DFT results

tricobalt boride (Pnma) was studied in r²SCAN, where its net moment equals 1.1 μB/atom. Experiment gives it a saturation moment per atom of 0.833 μB (Fe3C type). Within r²SCAN, LiGaO2 (Pna21) is found to have a density of 4.21 g/cm³, an energy above competing phases of -87 meV/atom and a cohesive energy of 4.74 eV/atom. In the lab, it shows a density of 4.19 g/cm³ (orthorhombic, class 2mm). Within HSEsol, MoAl31Bi16Sb16 (P1) (remark: the magnetic order is undecided) is found to have a largest atomic moment of 2.20 μB and a magnetisation of 0.02 T. Within r²SCAN, alpha-quartz silica is found to have an energy of formation of -3.0 eV/atom. When SiO2 (P3221) is measured, the formation enthalpy is -910.6 kJ/mol, or -3.146 eV/atom (298.15 K, CODATA key value).